Simulation summary

## Hf2V3Ni [R-3m]
PET-OMat-S (machine-learned potential) results
elastic modulus C44: 68.29 GPa
isotropic Poisson ratio (VRH): 0.327
polycrystalline longitudinal elastic wave velocity v_l: 4.655 km s⁻¹
aggregate shear-wave velocity V_S: 2.361 km s⁻¹
Debye temperature (elastic): 314.4 K

## Hg2Zn4S3Se3 [P3m1], +2% uniaxial strain along [0001], other dimensions held
Stillinger-Weber (force field) results
remark: without LO-TO splitting
highest phonon wavenumber at q = 0 (without LO–TO splitting): 433 cm⁻¹

## NaBi2TaO6 [R3]
GGA-PBEsol results
arithmetic mean of the Voigt and Reuss shear moduli: 29.15 GPa
isotropic Young's modulus in the Voigt–Reuss–Hill (VRH) scheme: 77.06 GPa
elastic modulus C11: 145.1 GPa
elastic modulus C12: 100.5 GPa
elastic modulus C13: 33.97 GPa

## RaAu2Cl6 [Immm]
HSE results
remark: without LO-TO splitting
highest phonon wavenumber at q = 0 (without LO–TO splitting): 337 cm⁻¹

## MgCrO2 [P4/mmm]
DFT-LDA results
remark: not the ground state
magnetization M: 0.91 μB/atom

## Ti4Ta3VMn2 [Amm2]
GGA-PBEsol results
ΔH_f: -0.02 eV/atom

## In3SbSe2 [Fmmm]
AM05 results
theoretical bandgap energy: 0.00 eV

## SrHfPd2 [P4/mmm]
optB86b-vdW results
density of states N(E) averaged over approximately E_F ± 0.2 eV: 0.600 states/eV per atom
average v_F: 4.425 10⁵ m/s

## TaW2Mo [Immm], at 8 GPa
GGA-PBEsol results
atomic volume: 15.6 Å^3/atom

## zinc blende AlSb, +0.75% shear strain between [110] and [001]
optB88-vdW results
remark: without LO-TO splitting
highest phonon wavenumber at q = 0 (without LO–TO splitting): 308 cm⁻¹
measured: unstrained AlSb (F-43m): highest zone-centre phonon = 319 cm⁻¹ (infrared reststrahlen reflectivity)

## Ta2RhAl3 [P63/mmc]
GGA-PBEsol results
elastic modulus C33: 335.5 GPa
elastic modulus C44: 115.5 GPa
isotropic Poisson ratio (VRH): 0.256
polycrystalline longitudinal elastic wave velocity v_l: 5.774 km s⁻¹
aggregate shear-wave velocity V_S: 3.309 km s⁻¹
Debye temperature (elastic): 443.2 K

## GaPSiSe [P3m1]
HSE06+D3(BJ) results
theoretical bandgap energy: 1.33 eV

## NaLiSeO4 [I-4]
r²SCAN results
electron effective mass m*: 0.66 m0

## Ti2Ga3N5 [Imm2]
HSE results
ΔH_f: -0.81 eV/atom

## VAl2F4 [I4/mmm]
GGA-PBEsol results
D_calc: 2.492 g cm⁻³
average nearest-neighbour interatomic distance: 1.825 Å
cell length a: 3.818 Å
lattice constant c: 16.54 Å

## InAlPSb [Pmm2], on the lattice of InGaPSb
r²SCAN results
remark: without LO-TO splitting
highest phonon wavenumber at q = 0 (without LO–TO splitting): 383 cm⁻¹